{"formula": "In2GeTe", "sg": "I-42d, no. 122", "case": "+0.8% biaxial strain in the (001) plane", "xc": "GGA-PBEsol", "theoretical band gap [eV]": 0.00}
{"formula": "CaNbO3", "sg": "R-3c", "xc": "HSE", "theoretical band gap [eV]": 0.00}
{"formula": "CaIn2TiO6", "sg": "R3, no. 146", "case": "at 3 GPa", "xc": "HSE", "theoretical band gap [eV]": 4.43}
{"formula": "6H-carborundum", "sg": "P6_3mc, no. 186", "case": "+2.4% biaxial strain in the (0001) plane, other dimensions held", "xc": "GW (G0W0@HSE06)", "theoretical band gap [eV]": 3.04, "experimental value": "unstrained SiC (6H, P63mc): band gap 3.03 eV (0 K, indirect)"}
{"formula": "Cu6In2N", "sg": "Fm-3m", "xc": "GGA-PBEsol", "theoretical band gap [eV]": 0.00}
{"formula": "PbN3Cl", "sg": "P2_1/m, no. 11", "case": "+2.4% uniaxial strain along [001]", "xc": "DFT-LDA", "theoretical band gap [eV]": 2.74}
{"formula": "HfSnTe4", "sg": "C2/m, no. 12", "xc": "BEEF-vdW", "theoretical band gap [eV]": 0.00}
{"formula": "TaRhNiCu", "sg": "I-4m2, no. 119", "xc": "HSE12s", "theoretical band gap [eV]": 0.00}
{"formula": "In3GaSe2S2", "sg": "R3m, no. 160", "case": "+3% uniaxial strain along [11-20]", "xc": "DD-RSH-CAM+SOC", "theoretical band gap [eV]": 1.51}
{"formula": "Cs2Pb2I2Cl3Br", "sg": "Amm2, no. 38", "case": "+1.8% shear strain between [100] and [001]", "xc": "GGA-PBEsol", "theoretical band gap [eV]": 1.58}
{"formula": "La2Y2Sn2O", "sg": "I4/mmm, no. 139", "xc": "HSE", "theoretical band gap [eV]": 0.00}
{"formula": "CaPt2SiGe", "sg": "I4mm, no. 107", "xc": "HISS", "theoretical band gap [eV]": 0.00}
{"formula": "BaIrTe", "sg": "P-6m2", "xc": "HSE", "theoretical band gap [eV]": 0.00}
{"formula": "MgPb2Sn2S5", "sg": "Imm2", "case": "on the lattice of MgPb2Sn2Se5", "xc": "TM", "theoretical band gap [eV]": 0.32}
{"formula": "SrSiO3 (strontium metasilicate)", "sg": "Pm-3m, no. 221", "case": "at 15 GPa", "xc": "AM05", "theoretical band gap [eV]": 3.81}
{"formula": "Ga2AlP2As", "sg": "Imm2, no. 44", "case": "+3% biaxial strain in the (010) plane, other dimensions held", "xc": "HSE", "theoretical band gap [eV]": 2.05}
{"formula": "MgBi2O6", "sg": "P-31m, no. 162", "xc": "GGA-PBEsol", "theoretical band gap [eV]": 0.33, "experimental value": "MgBi2O6 (trirutile, P42/mnm): band gap 1.61 eV"}
{"formula": "MgHg3ZnTe5", "sg": "R3m, no. 160", "case": "-1.2% uniaxial strain along [11-20]", "xc": "HISS", "theoretical band gap [eV]": 0.83}
{"formula": "Ca6MgCd3In2", "sg": "I4mm, no. 107", "xc": "PBEsol+D3(BJ)", "theoretical band gap [eV]": 0.00}
{"formula": "paramontroseite vanadium(IV) oxide", "sg": "Pnma, no. 62", "case": "+2.4% biaxial strain in the (010) plane, other dimensions held", "xc": "optB86b-vdW+SOC", "theoretical band gap [eV]": 0.00, "experimental value": "unstrained VO2 (P21/c): band gap 0.6 eV"}
{"formula": "TaCo2Al", "sg": "Fm-3m", "case": "-2.25% biaxial strain in the (001) plane", "xc": "r2SCAN+SOC", "theoretical band gap [eV]": 0.00}
{"formula": "Au2HgCl3I", "sg": "P1, no. 1", "xc": "HSE", "theoretical band gap [eV]": 1.96}
{"formula": "HfFeIrAl", "sg": "F-43m", "case": "on the lattice of HfFeIrIn", "xc": "DFT-LDA", "theoretical band gap [eV]": 0.00}
{"formula": "TiW", "sg": "P4/nmm, no. 129", "xc": "HSE", "theoretical band gap [eV]": 0.00}
{"formula": "Mg2TiO4 (dimagnesium titanate)", "sg": "Pbam, no. 55", "xc": "HSE", "theoretical band gap [eV]": 4.29}
{"formula": "ScGaAl2N4", "sg": "Cmmm, no. 65", "case": "+2% biaxial strain in the (100) plane, other dimensions held", "xc": "HSE", "theoretical band gap [eV]": 3.49}
{"formula": "Hf3RuN4", "sg": "Cmmm, no. 65", "xc": "HSE", "theoretical band gap [eV]": 0.00}
{"formula": "CaInAlGe2", "sg": "P3m1", "xc": "HSE", "theoretical band gap [eV]": 0.00}
{"formula": "GaAlO3", "sg": "R-3, no. 148", "xc": "GGA-PBEsol", "theoretical band gap [eV]": 4.05, "experimental value": "GaAlO3 (alloy, R-3c): band gap 6.45 eV (film, XPS energy-loss onset)"}
{"formula": "Ge2N2O", "sg": "Cmc2_1, no. 36", "xc": "vdW-DF3-opt2", "theoretical band gap [eV]": 2.55}
{"formula": "Mg2SeS3", "sg": "Pm, no. 6", "xc": "GGA-PBEsol", "remark": "doubtful: it relaxed to a cell whose proportions differ from the given one's by over 8%", "theoretical band gap [eV]": 0.55}
{"formula": "MgV2Br6", "sg": "C2/m", "xc": "HISS", "remark": "not the ground state", "theoretical band gap [eV]": 5.19}